According to HSE06+D3, CrOCl [Pmmn] has an aggregate shear modulus of 36.2 GPa, an isotropic modulus of elasticity E of 87.6 GPa, an aggregate Poisson's ratio of 0.210, an elastic stiffness c11 of 200 GPa, an elastic stiffness c12 of 34.9 GPa and an elastic stiffness c13 of 15.1 GPa.

When TiEuO3 (Pm-3m) is measured, the Young's modulus is 280 GPa (from the resonant ultrasound elastic moduli of Li et al.), the C11 is 307.2 GPa (cubic perovskite, single crystal, 288 K, resonant ultrasound spectroscopy) and the C12 is 107.1 GPa (at 288 K, by resonant ultrasound spectroscopy, on a single crystal). According to B3LYP, perovskite TiEuO₃ [Pm3̄m] has an aggregate shear modulus of 113 GPa, an isotropic modulus of elasticity E of 281 GPa, an aggregate Poisson's ratio of 0.247, an elastic stiffness c11 of 333 GPa, an elastic stiffness c12 of 112 GPa and an elastic stiffness c13 of 112 GPa.

Experiment gives YB6 (Pm-3m) a Young's modulus of 383 GPa. At the LDA level, YB₆ [Pm3̄m] shows an aggregate shear modulus of 83.3 GPa, an isotropic modulus of elasticity E of 217 GPa, an aggregate Poisson's ratio of 0.306, an elastic stiffness c11 of 494 GPa, an elastic stiffness c12 of 32.4 GPa and an elastic stiffness c13 of 32.4 GPa.

At the r2SCANh level, InZr₂C MAX phase shows an aggregate shear modulus of 91.5 GPa, an isotropic modulus of elasticity E of 222 GPa, an aggregate Poisson's ratio of 0.215, an elastic stiffness c11 of 272 GPa, an elastic stiffness c12 of 68.6 GPa and an elastic stiffness c13 of 62.7 GPa.

Experimentally, Al5Y3O12 (Ia-3d) has a shear modulus of 113 GPa, a Young's modulus of 290 GPa (garnet, ceramic, slight Al excess, contains alumina inclusions), a Poisson's ratio of 0.25 (garnet, single crystal, laser rod material), a C11 of 333 GPa (cubic) and a C12 of 110.7 GPa (ultrasonic velocities). According to LAK, YAG (Al₅Y₃O₁₂) has an aggregate shear modulus of 115 GPa, an isotropic modulus of elasticity E of 285 GPa, an aggregate Poisson's ratio of 0.245, an elastic stiffness c11 of 336 GPa, an elastic stiffness c12 of 111 GPa and an elastic stiffness c13 of 111 GPa.

At the PBE+D3 level, body-centered orthorhombic BeH₂ shows an aggregate shear modulus of 29.2 GPa, an isotropic modulus of elasticity E of 65.6 GPa, an aggregate Poisson's ratio of 0.124, an elastic stiffness c11 of 59.1 GPa, an elastic stiffness c12 of 2.4 GPa and an elastic stiffness c13 of 3.0 GPa.

At the PBEsol level, wolframite-type WMgO₄ shows an aggregate shear modulus of 64.7 GPa, an isotropic modulus of elasticity E of 169 GPa, an aggregate Poisson's ratio of 0.303, an elastic stiffness c11 of 218 GPa, an elastic stiffness c12 of 99.9 GPa and an elastic stiffness c13 of 99.7 GPa.

In experiments on ZnF2 (P42/mnm), the shear modulus is 39.4 GPa, the Poisson's ratio is 0.334 (rutile, 296 K, Hill average from single-crystal elastic constants, ultrasonic pulse), the C11 is 125.5 GPa, the C12 is 91.8 GPa and the C13 is 83 GPa. According to vdW-DF2, tetragonal ZnF₂ has an aggregate shear modulus of 31.5 GPa, an isotropic modulus of elasticity E of 85.2 GPa, an aggregate Poisson's ratio of 0.350, an elastic stiffness c11 of 109 GPa, an elastic stiffness c12 of 82.6 GPa and an elastic stiffness c13 of 78.7 GPa.

At the r2SCAN level, MnB₄ [P2₁/c] shows an aggregate shear modulus of 263 GPa, an isotropic modulus of elasticity E of 601 GPa, an aggregate Poisson's ratio of 0.142, an elastic stiffness c11 of 555 GPa, an elastic stiffness c12 of 82.5 GPa and an elastic stiffness c13 of 107 GPa.

At the BEEF-vdW level, Ca4LaO(BO3)3 [Cm] shows an aggregate shear modulus of 38.1 GPa, an isotropic modulus of elasticity E of 99.9 GPa, an aggregate Poisson's ratio of 0.312, an elastic stiffness c11 of 144 GPa, an elastic stiffness c12 of 55.8 GPa and an elastic stiffness c13 of 69.8 GPa.

In the lab, Co3O4 (Fd-3m) shows a shear modulus of 83.7 GPa (polycrystal, 295 K, resonant ultrasound spectroscopy), a Young's modulus of 219 GPa (polycrystal, 295 K, resonant ultrasound spectroscopy) and a Poisson's ratio of 0.308 (polycrystal, 295 K, resonant ultrasound spectroscopy). At the r2SCAN+D3 level, Co₃O₄ [Fd3̄m] (remark: D3 may have made this false) shows an aggregate shear modulus of 89.0 GPa, an isotropic modulus of elasticity E of 237 GPa, an aggregate Poisson's ratio of 0.331, an elastic stiffness c11 of 321 GPa, an elastic stiffness c12 of 191 GPa and an elastic stiffness c13 of 191 GPa.

According to r2SCAN0, Ca₄GdO₁₀B₃ [Cm] has an aggregate shear modulus of 46.3 GPa, an isotropic modulus of elasticity E of 122 GPa, an aggregate Poisson's ratio of 0.318, an elastic stiffness c11 of 182 GPa, an elastic stiffness c12 of 71.2 GPa and an elastic stiffness c13 of 87.7 GPa.

According to LDA, ZnBaF₄ [Cmc2₁] has an aggregate shear modulus of 28.1 GPa, an isotropic modulus of elasticity E of 74.0 GPa, an aggregate Poisson's ratio of 0.317, an elastic stiffness c11 of 160 GPa, an elastic stiffness c12 of 52.1 GPa and an elastic stiffness c13 of 75.2 GPa.

Experiment gives Cu (Fm-3m) a shear modulus of 47 GPa (298 K), a Young's modulus of 130 GPa (fcc), a C12 of 121 GPa (single crystal, 300 K), a C44 of 75.7 GPa (fcc) and a C66 of 75.2 GPa (single crystal). At the r2SCAN level, fcc Cu shows an aggregate shear modulus of 58.1 GPa, an isotropic modulus of elasticity E of 156 GPa, an elastic stiffness c12 of 145 GPa, an elastic stiffness c13 of 145 GPa, an elastic stiffness c44 of 92.3 GPa and an elastic stiffness c66 of 92.3 GPa.

According to vdW-DF2, CoS₂ [Pa3̄] has an aggregate shear modulus of 41.4 GPa, an isotropic modulus of elasticity E of 107 GPa, an aggregate Poisson's ratio of 0.296, an elastic stiffness c11 of 124 GPa, an elastic stiffness c12 of 69.5 GPa and an elastic stiffness c13 of 69.5 GPa.

According to r2SCAN+U, V₂Ni₃O₈ [Cmce] has an aggregate shear modulus of 70.7 GPa, an isotropic modulus of elasticity E of 182 GPa, an aggregate Poisson's ratio of 0.287, an elastic stiffness c11 of 227 GPa, an elastic stiffness c12 of 94.2 GPa and an elastic stiffness c13 of 92.0 GPa.

According to r2SCANh, rock-salt LaTe [Fm3̄m] has an aggregate shear modulus of 23.3 GPa, an isotropic modulus of elasticity E of 61.8 GPa, an aggregate Poisson's ratio of 0.329, an elastic stiffness c11 of 150 GPa, an elastic stiffness c12 of 15.5 GPa and an elastic stiffness c13 of 15.5 GPa.

In experiments on Be12Ti (I4/mmm), the shear modulus is 128 GPa (D2b), the Young's modulus is 294.9 GPa (polycrystal, nanoindentation) and the Poisson's ratio is 0.099 (D2b). At the LAK level, Be₁₂Ti [I4/mmm] shows an aggregate shear modulus of 146 GPa, an isotropic modulus of elasticity E of 319 GPa, an aggregate Poisson's ratio of 0.0911, an elastic stiffness c11 of 376 GPa, an elastic stiffness c12 of -6.3 GPa and an elastic stiffness c13 of 30.7 GPa.

In the lab, CaMgC2O6 (R-3) shows a shear modulus of 45.7 GPa (dolomite, single crystal, 298 K, isotropic average), a Young's modulus of 116.6 GPa (dolomite), a Poisson's ratio of 0.295 (dolomite), a C11 of 205 GPa (dolomite, 298 K), a C12 of 71 GPa (ultrasonic) and a C13 of 57.4 GPa (dolomite, 298 K). According to optB88-vdW, dolomite (CaMgC₂O₆) has an aggregate shear modulus of 47.2 GPa, an isotropic modulus of elasticity E of 122 GPa, an aggregate Poisson's ratio of 0.290, an elastic stiffness c11 of 207 GPa, an elastic stiffness c12 of 69.5 GPa and an elastic stiffness c13 of 60.6 GPa.

As measured, TaC (Fm-3m) has a shear modulus of 220 GPa (B1, 300 K), a Young's modulus of 560 GPa, a Poisson's ratio of 0.24 (298 K), a C11 of 595 GPa (B1, single crystal, ultrasonics) and a C12 of 150 GPa (B1, single crystal, neutron data). At the vdW-DF-cx level, rock-salt TaC [Fm-3m] shows an aggregate shear modulus of 228 GPa, an isotropic modulus of elasticity E of 560 GPa, an aggregate Poisson's ratio of 0.227, an elastic stiffness c11 of 776 GPa, an elastic stiffness c12 of 125 GPa and an elastic stiffness c13 of 125 GPa.

Experiment gives Al2MnO4 (Fd-3m) a shear modulus of 88.7 GPa (single crystal, Brillouin scattering), a C11 of 271.3 GPa (single crystal, Brillouin scattering) and a C12 of 164.8 GPa (single crystal, Brillouin scattering). At the r2SCAN+D4 level, galaxite (Al₂MnO₄) shows an aggregate shear modulus of 82.8 GPa, an isotropic modulus of elasticity E of 219 GPa, an aggregate Poisson's ratio of 0.321, an elastic stiffness c11 of 281 GPa, an elastic stiffness c12 of 165 GPa and an elastic stiffness c13 of 165 GPa.

At the revPBE level, eulytine (Bi₄Si₃O₁₂) shows an aggregate shear modulus of 44.4 GPa, an isotropic modulus of elasticity E of 98.8 GPa, an aggregate Poisson's ratio of 0.112, an elastic stiffness c11 of 102 GPa, an elastic stiffness c12 of 12.6 GPa and an elastic stiffness c13 of 12.6 GPa.

As measured, TiO2 (P42/mnm) has a shear modulus of 111 GPa (rutile), a Young's modulus of 283 GPa (rutile, ceramic), a Poisson's ratio of 0.28 (296 K, purity 99.6%, sample density 4.01 g/cm3), a C11 of 271.4 GPa (rutile, single crystal, 298 K, adiabatic), a C12 of 180.8 GPa (rutile, single crystal) and a C13 of 149 GPa (rutile, single crystal, 293 K). According to AM05, rutile (TiO₂) has an aggregate shear modulus of 112 GPa, an isotropic modulus of elasticity E of 287 GPa, an aggregate Poisson's ratio of 0.284, an elastic stiffness c11 of 270 GPa, an elastic stiffness c12 of 186 GPa and an elastic stiffness c13 of 158 GPa.

As measured, Mg2Si (Fm-3m) has a shear modulus of 47.6 GPa (Voigt average from measured stiffnesses), a Young's modulus of 120 GPa (antifluorite), a Poisson's ratio of 0.18, a C11 of 121 GPa and a C12 of 22 GPa (single crystal, 298 K, adiabatic). According to PBEsol, cubic Mg₂Si has an aggregate shear modulus of 46.8 GPa, an isotropic modulus of elasticity E of 110 GPa, an aggregate Poisson's ratio of 0.174, an elastic stiffness c11 of 119 GPa, an elastic stiffness c12 of 24.6 GPa and an elastic stiffness c13 of 24.6 GPa.